Simulation summary

Compound; Space group; System; observed; Functional; Elastic Debye temperature [K]
SrGaGeH; P3m1; -; -; PBEsol; 355.8
TaRuRhAl; P4mm; -; -; PBEsol; 387.8
ordered AlP0.5As0.5; R-3m; -; -; PBEsol; 457.9
hcp yttrium; -; -; Debye temperature 256 K (calorimetric); r²SCAN; 244.6
IrCu2; I4/mmm; -; -; PBEsol; 340.5
RuIrPtCu; P3m1; -; -; PBEsol; 357.7
Nb2MoRu; P4/mmm; -; -; r²SCAN; 417.8
B2 RuTi; Pm-3m; -; -; PW91; 480.9
alpha-zirconium; P63/mmc; -; Debye temperature 291 K (compiled low-temperature limit); PBEsol; 258.8
ZnLa; Pm-3m; -; -; PBEsol; 226.7
NbRuRhCu; P4mm; -; -; PBEsol; 401.7
NiSe; P63/mmc; on the lattice of NiS; -; r²SCAN; 302.6